| Compound | Symmetry | Theory | Computed energy band gap [eV] | experiment |
|---|---|---|---|---|
| magnesium zinc telluride (Mg₃ZnTe₄) | I4̄2m, No. 121 | HSE06 | 3.00 | - |
| α-Sr3(PO4)2 | R-3m | r2SCAN | 6.45 | - |
| SrLa₄Al₄TiO₁₅ | Pmma, No. 51 | HSE06 | 3.74 | - |
| melilite-type Sr₂MgSi₂O₇ | - | HSE06 | 6.38 | optical gap = 7.29 eV (powder, 10 K, host exciton peak in synchrotron VUV excitation spectrum) |
| indium aluminum sulfide (InAlS₃) | P6₁, No. 169 | HSE06 | 3.48 | - |
| Y₂O₂(O₂) | P3̄m1, No. 164 | HSE06 | 4.76 | - |
| lithium lutetium chloride (Li₃LuCl₆) | C2, No. 5 | HSE06 | 6.84 | - |
| strontium niobium oxide (SrNb₆O₁₆) | Amm2, No. 38 | DD-r2SCANH with spin-orbit coupling | 3.58 | - |